First-principles data

Formula  Symmetry  Case  Method  Remark  Result  measured
Mo2Te3S  -  nanosheet, +4.8% biaxial strain in its plane  PBEsol  without LO-TO splitting  top optical phonon 359 cm⁻¹  -
FeCoNi  P3m1  -1.5% uniaxial strain along [0001]  PBE  -  net moment 1.57 μB per atom  unstrained Fe0.3333Co0.3333Ni0.3333 (alloy, Fm-3m): saturation moment per atom = 1.7 μB (5 K, SQUID magnetometry)
MgAl  #166  -3% uniaxial strain along [1-100]  PBEsol  -  computed band gap 0.00 eV  unstrained MgAl (phase not stated): band gap = 0 eV (metallic, no gap)
Ag2Mn2AsSb  #99  on the lattice of Cu2Mn2AsSb  PBEsol  -  mean distance to the nearest neighbour 2.434 Å; mean distance from the Ag site to its 12 nearest neighbours 2.735 Å  -
SiF4  -  nanosheet  LDA  -  mean electron mass 0.63 electron masses  -
FeB2  #191  -1.2% uniaxial strain along [0001]  CHGNet 0.3.0 (machine-learned potential)  -  volume 7.2 Å³ per atom  unstrained FeB2 (P6/mmm): volume = 8.12 Å³/atom (diffraction)
BaCaTi2O6  #225  +3% biaxial strain in the (110) plane  HSEsol  -  computed smallest direct gap 3.006 eV  -
HfNbAlC  #156  -  SevenNet-l3i5 (machine-learned potential)  -  shear modulus (Hill average) 68.78 GPa; Young's modulus (Hill average) 178.8 GPa; highest zone-centre vibration of the computed cell 573.9 cm⁻¹; energy relative to the P-3m1 order -10.47 meV/atom; Poisson's ratio (Hill average) 0.299; longitudinal speed of sound in a polycrystal 5.420 km/s  -